{"compound": "barium zincate", "space_group": "P3121", "method": "a photodiode's simulation (drift-diffusion, with HSE06's gap and AMSET on r²SCAN's bands)", "bandwidth (BW) as a photodiode [GHz]": 3.09, "η × f_3dB [GHz]": 3.09, "J_sat [A/cm²]": 248.5, "quantum efficiency at a wavelength of 193 nm [%]": 100}
{"compound": "tin sesquiselenide", "space_group": "P-3m1", "method": "isotropic Eliashberg theory in r²SCAN", "superconducting critical temperature Tc (isotropic Migdal–Eliashberg, r2SCAN) [K]": 2.7}
{"compound": "LiAuS", "space_group": "Fddd", "method": "DFT-HSE06", "calculated band gap [eV]": 2.09}
{"compound": "Hg3In2Se6", "space_group": "R3", "method": "HSE06 with spin-orbit coupling", "n-region electron density-of-states mass mde [m₀]": 0.13, "calculated Eg^dir − Eg [eV]": 0.01}
{"compound": "Ba5OS4", "space_group": "R-3m", "method": "DFT-r2SCAN", "remark": "with a line 83% as strong at 157 cm⁻¹", "position of the strongest infrared absorption line [cm^-1]": 151}
{"compound": "CaCdO2", "space_group": "P4/mmm", "experiment": "Cd0.5Ca0.5O (alloy, Fm-3m): optical gap = 2.83 eV", "method": "DFT-HSE06", "calculated band gap [eV]": 1.79}
{"compound": "monoclinic hafnium molybdate", "space_group": "C2/c", "method": "G0W0 from r²SCAN", "onset energy of fast electron-initiated impact ionization (G0W0) [eV]": 8.71, "calculated G₀W₀ bandgap Eg entering the impact ionisation rates [eV]": 4.84, "onset energy of fast impact ionization for holes (G0W0) [eV]": 17.0, "G0W0 quasiparticle lifetime of electrons 15 eV above the conduction band minimum [fs]": 1.32}
{"compound": "ZrPdSb", "space_group": "Pnma", "method": "G0W0 from r²SCAN", "excited-electron lifetime at 2 eV from one-shot GW [fs]": 4.9, "G0W0 electron inelastic scattering length at 2 eV [nm]": 1.0, "G0W0 electron inelastic scattering length at 5 eV [nm]": 0.6, "G0W0 hole lifetime at 2 eV [fs]": 8.0, "hot-hole inelastic mean free path λh at 2 eV from one-shot GW [nm]": 2.4}
{"compound": "RbBi4Se7", "space_group": "C2/m", "method": "phonons at Γ and the response to a field (r²SCAN+rVV10)", "zero-frequency dielectric constant ε(0) given to AMSET": 38.1, "polar phonon effective energy ħω_eff [meV]": 18}
{"compound": "CdZnSeS", "space_group": "R3m", "system": "(01-18) surface", "method": "DFT-r2SCAN", "surface energy per unit area [J/m^2]": 0.45}
{"compound": "Tl2PbS2", "space_group": "P-3m1", "method": "DFT-r2SCAN", "calculated band gap [eV]": 0.24}
{"compound": "Zr3BiTe", "space_group": "P21/m", "method": "r²SCAN+rVV10", "net magnetization [μB per atom]": 0.00}